Computed values

[PBEsol] β-SrHfS3: volume = 22.6 Å³ per atom
[MACE-MPA-0 (machine-learned potential)] Mn2Fe5Al (space group I4/mmm): volume = 11.5 Å³ per atom
[r2SCAN+SOC] BaMgF4 (space group Cmcm): volume = 14.2 Å³ per atom [measured: BaMgF4 (Cmc21): volume 14.43 Å³/atom (10 K, diffraction)]
[r2SCAN] Nb4CoAs (space group P4/mcc): volume = 16.3 Å³ per atom
[HSE06] CaAgCu2Ni2 (space group Imm2): volume = 14.7 Å³ per atom
[PBEsol] AgCuSn (space group I4/mmm): volume = 17.8 Å³ per atom
[r2SCAN] BaLa2Co (space group P-3m1): volume = 37.0 Å³ per atom
[PBEsol] TbCo2B2 (space group I4/mmm) (remark: not the ground state): volume = 11.3 Å³ per atom
[PET-OMat-S (machine-learned potential)] BaCoGa2 (space group P21/m): volume = 22.5 Å³ per atom
[optB88-vdW] SrHN (space group I4mm): volume = 14.5 Å³ per atom
[LDA] Sc6AlGaO (space group F-43m): volume = 17.6 Å³ per atom
[PET-OMat-S (machine-learned potential)] Mg4SnSb (space group P4/mmm): volume = 27.1 Å³ per atom
[r2SCAN+D3(BJ)] BiSbSeTe2 (space group R-3m): volume = 31.9 Å³ per atom
[r2SCAN] ScInO (space group R-3m): volume = 17.6 Å³ per atom
[PET-OMat-S (machine-learned potential)] BeHg3S4 (space group I-42m): volume = 23.0 Å³ per atom
[PET-OMAD-S (machine-learned potential)] Au7Ag2In2 (space group C2/m): volume = 18.6 Å³ per atom